Computed values

GGA-PBE predicts that HfTeO4 in Cmmm (remark: doubtful) has an electron effective mass of 0.45 electron masses. PBE+rVV10L gives KNaMgF4 (potassium sodium magnesium fluoride) in I4mm (biaxially strained by -3.6% in the (001) plane, cell otherwise fixed) (remark: doubtful) a hole mass (harmonic mean over directions) of 3.760 m_e. PBE+D3(BJ) predicts that AsNbS4 in P-6m2 has a density of 4.300 g/cm³, a mean distance to the nearest neighbour of 2.491 Å, a lattice constant a of 3.303 Å, a lattice constant c of 12.10 Å and a mean distance from the As site to its 6 nearest neighbours of 2.516 Å. GGA-PBE predicts that ordered In1.5Ga0.5O3 in R3 ((0001) biaxial strain, ε = -2.4%) (remark: doubtful) has a hole mass (harmonic mean over directions) of 1.496 m_e. GGA-PBEsol predicts that TiWGe2Si2 in C2 has a formation energy of -0.36 eV per atom. GGA-PBEsol gives BaCa2F6 (barium calcium fluoride) in P-3m1 (biaxially strained by +1.6% in the (0001) plane, cell otherwise fixed) a mean distance to the nearest neighbour of 2.381 Å, a shortest distance from F to its first shell of neighbours of 2.283 Å and a longest distance from F to its first shell of neighbours of 3.178 Å. vdW-DF predicts that WNbCN in R3m has a formation energy of -0.46 eV per atom. GGA-PBE predicts that ZrSiO4 in F-43m (5 GPa) has a lowest optical phonon at the zone centre (negative if imaginary) of -116.5 cm⁻¹. GGA-PBE predicts that Li2NbPO6 in R3 has a density of 3.941 g/cm³, a mean distance to the nearest neighbour of 1.820 Å, a lattice constant a of 4.955 Å, a lattice constant c of 13.90 Å and a mean distance from the P site to its 6 nearest neighbours of 1.742 Å. GGA-PBEsol predicts that layered LiCoO2 (remark: without LO-TO splitting) has a highest zone-center phonon of 587 cm⁻¹. Experiment gives LiCoO2 (R-3m) a highest zone-centre phonon of 595 cm⁻¹ (rhombohedral layered, Raman spectroscopy). GGA-PBEsol predicts that Hf3C2 (hafnium carbide) in P63/mmc has a volume of 14.9 Å³ per atom. HSE03 predicts that Pb2Bi2Te5 in Cm has a computed band gap of 0.28 eV. PBE+U gives NaLa4CoO8 (sodium lanthanum cobalt oxide) in Cmmm a lattice constant a of 5.509 Å, a lattice constant b of 12.83 Å and a lattice constant c of 5.521 Å. GGA-PBE predicts that ordered Cd0.4Zn0.6S in R3m has a volume of 22.6 Å³ per atom. PET-OMAD-S (machine-learned potential) predicts that PbTiO3 (lead titanium oxide) in Amm2 has a volume of 12.4 Å³ per atom. As measured, PbTiO3 (P4mm) has a volume of 12.67 Å³/atom (158 K, diffraction). GGA-PBEsol predicts that PbZrO3 in Amm2 (-1.5% uniaxial strain along [010]) has a lattice constant a of 4.134 Å, a lattice constant b of 5.776 Å, a lattice constant c of 6.035 Å, a density of 7.985 g/cm³, a mean distance to the nearest neighbour of 2.096 Å and a shortest distance from Pb to its first shell of neighbours of 2.364 Å. In experiments on PbZrO3 (Amm2), a = 4.134, b = 5.89, c = 5.897 Å (diffraction, on the paper's own axes). In experiments on unstrained PbZrO3 (Pbam), the density is 8.3 g/cm³.